{"formula": "NbCu7", "sg": "Fm-3m", "xc": "r²SCAN", "DOS near E_F (about ±0.2 eV) [states/eV per atom]": 0.447, "spin polarisation of the electronic states near the Fermi level [%]": 36.31, "largest local spin magnetic moment μ_spin [μ_B]": 1.048}
{"formula": "Rb", "sg": "I4₁/amd, no. 141", "xc": "vdW-DF", "DOS near E_F (about ±0.2 eV) [states/eV per atom]": 0.620, "mean magnitude of the group velocity on the Fermi surface [10⁵ m/s]": 7.666, "total energy with respect to the body-centered cubic phase [meV atom⁻¹]": 175.8}
{"formula": "TiRh2Al5", "sg": "Cm", "case": "-0.8% uniaxial strain along [001]", "xc": "DFT-LDA", "DOS near E_F (about ±0.2 eV) [states/eV per atom]": 0.529}
{"formula": "AuIn₂SnBi", "sg": "P3m1, no. 156", "case": "+1.5% biaxial strain parallel to (0001)", "xc": "BLYP", "DOS near E_F (about ±0.2 eV) [states/eV per atom]": 0.481, "E_strain [meV atom⁻¹]": 0.893, "avg. in-plane stress (+ = tension) [GPa]": 0.291}
{"formula": "NaGaBi", "sg": "C2/m", "case": "+3.6% shear strain between [100] and [010]", "xc": "r²SCAN", "DOS near E_F (about ±0.2 eV) [states/eV per atom]": 0.069, "E_strain [meV atom⁻¹]": 0.595}
{"formula": "WSi₃C₄", "sg": "R3m, no. 160", "xc": "r²SCAN", "DOS near E_F (about ±0.2 eV) [states/eV per atom]": 0.205}
{"formula": "PdPt₂PTe", "sg": "P2₁/m, no. 11", "xc": "DFT-LDA", "DOS near E_F (about ±0.2 eV) [states/eV per atom]": 0.436}
{"formula": "Pd₃Sb₂", "sg": "Ibam, no. 72", "xc": "r²SCAN", "DOS near E_F (about ±0.2 eV) [states/eV per atom]": 0.390}
{"formula": "FeRh₂Ga₃", "sg": "P4/mmm, no. 123", "case": "in the unit cell of FeRh₂Al₃", "xc": "GGA-PBEsol", "DOS near E_F (about ±0.2 eV) [states/eV per atom]": 0.424, "VRH shear modulus G [GPa]": 103.0, "modulus of elasticity (Hill average) [GPa]": 268.8, "elastic stiffness coefficient c11 [GPa]": 351.5, "elastic stiffness coefficient c12 [GPa]": 167.1, "elastic stiffness coefficient c13 [GPa]": 170.1}
{"formula": "Hf₃VFe₄", "sg": "P4/mmm, no. 123", "xc": "GGA-PBEsol", "DOS near E_F (about ±0.2 eV) [states/eV per atom]": 0.701, "spin polarisation of the electronic states near the Fermi level [%]": 50.24, "largest local spin magnetic moment μ_spin [μ_B]": 0.702, "magnetocrystalline anisotropy energy E_MCA (positive favors an easy axis) [meV atom⁻¹]": 0.009, "MAE density (easy axis if positive) [MJ/m³]": 0.109, "orbital contribution to the magnetic moment of the most magnetic element [μ_B]": 0.009}
{"formula": "LuNiGa₅", "sg": "P4/mmm, no. 123", "xc": "HSE12s", "DOS near E_F (about ±0.2 eV) [states/eV per atom]": 0.337}
{"formula": "FePt₃", "sg": "I4/mmm, no. 139", "case": "+1.5% biaxial strain parallel to (001)", "xc": "r²SCAN+rVV10", "DOS near E_F (about ±0.2 eV) [states/eV per atom]": 0.826, "mean magnitude of the group velocity on the Fermi surface [10⁵ m/s]": 3.246, "spin polarisation of the electronic states near the Fermi level [%]": -17.86, "largest local spin magnetic moment μ_spin [μ_B]": 3.483, "orbital contribution to the magnetic moment of the most magnetic element [μ_B]": 0.089, "E_strain [meV atom⁻¹]": 5.824, "measured": "unstrained FePt3 (Cu3Au type, Pm-3m): ordered moment 3.3 μB (for Fe, 0 K, saturation moment)"}
{"formula": "AlB2", "sg": "P6/mmm", "case": "+1% uniaxial strain along [1-100]", "xc": "DFT-LDA", "DOS near E_F (about ±0.2 eV) [states/eV per atom]": 0.122, "E_strain [meV atom⁻¹]": 1.470, "uniaxial stress (tension positive) [GPa]": 5.731}
{"formula": "Hf₄Ru₅Zn", "sg": "P4/mmm, no. 123", "xc": "HSE03+SOC", "DOS near E_F (about ±0.2 eV) [states/eV per atom]": 0.283}
{"formula": "AuHg₄", "sg": "I4/mmm, no. 139", "case": "in the unit cell of AuAg₄", "xc": "r²SCAN", "DOS near E_F (about ±0.2 eV) [states/eV per atom]": 0.331}
{"formula": "MnTe2", "sg": "P63mc", "xc": "r²SCAN+rVV10", "DOS near E_F (about ±0.2 eV) [states/eV per atom]": 0.429, "spin polarisation of the electronic states near the Fermi level [%]": 65.02, "largest local spin magnetic moment μ_spin [μ_B]": 3.653, "measured": "MnTe2 (Pa-3): ordered moment 4.28 μB (for Mn, at 4 K)"}
{"formula": "Nb2GaAl3", "sg": "R-3m", "xc": "BEEF-vdW", "remark": "doubtful", "DOS near E_F (about ±0.2 eV) [states/eV per atom]": 0.625}
{"formula": "Ca₂MgNi₄Al₃", "sg": "P-4m2, no. 115", "xc": "TPSS", "DOS near E_F (about ±0.2 eV) [states/eV per atom]": 0.532}
{"formula": "HfNi₂Si₂", "sg": "I4/mmm, no. 139", "case": "+1% [110] uniaxial strain, lateral dimensions fixed", "xc": "TPSS", "DOS near E_F (about ±0.2 eV) [states/eV per atom]": 0.512}
{"formula": "Co3NiGe4", "sg": "C2/m", "xc": "GGA-PBEsol", "DOS near E_F (about ±0.2 eV) [states/eV per atom]": 0.540, "VRH shear modulus G [GPa]": 86.51, "modulus of elasticity (Hill average) [GPa]": 221.5, "ν (Hill average)": 0.280, "polycrystalline longitudinal sound velocity [km/s]": 5.783, "S-wave velocity of the polycrystalline material [km/s]": 3.196}
{"formula": "TaRe₂Se₄Te₂", "sg": "P3m1, no. 156", "xc": "rev-vdW-DF2", "DOS near E_F (about ±0.2 eV) [states/eV per atom]": 0.959}
{"formula": "K2NiF4-type La₂NiO₄", "case": "biaxially strained by +2% in the (001) plane, cell otherwise fixed", "xc": "GGA-PBEsol", "DOS near E_F (about ±0.2 eV) [states/eV per atom]": 0.273, "spin polarisation of the electronic states near the Fermi level [%]": -50.85, "largest local spin magnetic moment μ_spin [μ_B]": 0.422, "measured": "unstrained La2NiO4 (P42/ncm): ordered moment 1.7 μB (for Ni, roughly)"}
{"formula": "MnCo2Ge", "sg": "Fm-3m", "case": "-2% biaxial strain in the (111) plane", "xc": "rVV10", "DOS near E_F (about ±0.2 eV) [states/eV per atom]": 0.309, "mean magnitude of the group velocity on the Fermi surface [10⁵ m/s]": 5.165, "spin polarisation of the electronic states near the Fermi level [%]": 98.42, "largest local spin magnetic moment μ_spin [μ_B]": 2.923, "measured": "unstrained MnCo2Ge (Fm-3m): ordered moment 3.25 μB (for Mn, XMCD)"}
{"formula": "Y₂AuCd", "sg": "Fm-3m, no. 225", "xc": "r²SCAN", "DOS near E_F (about ±0.2 eV) [states/eV per atom]": 0.625, "mean magnitude of the group velocity on the Fermi surface [10⁵ m/s]": 4.932}
{"formula": "GeSeTe", "case": "two-dimensional structure, both in-plane lattice constants changed by +1%", "xc": "WC", "DOS near E_F (about ±0.2 eV) [states/eV per atom]": 0.505}
{"formula": "MnTiSb₂", "sg": "P-3m1, no. 164", "case": "in the unit cell of MnHfSb₂", "xc": "GGA-PBEsol", "DOS near E_F (about ±0.2 eV) [states/eV per atom]": 0.745, "mean magnitude of the group velocity on the Fermi surface [10⁵ m/s]": 3.413, "spin polarisation of the electronic states near the Fermi level [%]": 5.40, "VRH shear modulus G [GPa]": 41.03, "modulus of elasticity (Hill average) [GPa]": 100.4, "elastic stiffness coefficient c11 [GPa]": 96.59}
{"formula": "Ti₂CoAl₃", "sg": "R-3m, no. 166", "xc": "r²SCAN", "DOS near E_F (about ±0.2 eV) [states/eV per atom]": 0.861}
{"formula": "AuCu₄In", "sg": "Cmmm, no. 65", "xc": "AM05", "DOS near E_F (about ±0.2 eV) [states/eV per atom]": 0.299}
{"formula": "Ca₃Au₂AgIn₃", "sg": "P-62m, no. 189", "xc": "SG4", "remark": "doubtful", "DOS near E_F (about ±0.2 eV) [states/eV per atom]": 0.526}
{"formula": "VHg", "sg": "P2₁/m, no. 11", "xc": "AM05", "DOS near E_F (about ±0.2 eV) [states/eV per atom]": 1.049, "mean magnitude of the group velocity on the Fermi surface [10⁵ m/s]": 2.697}
{"formula": "Y₂ZrO₂", "sg": "I4/mmm, no. 139", "xc": "DFT-LDA", "DOS near E_F (about ±0.2 eV) [states/eV per atom]": 1.017}
{"formula": "GaSb₃P₃As", "sg": "Pm, no. 6", "xc": "SCAN+rVV10", "DOS near E_F (about ±0.2 eV) [states/eV per atom]": 0.219}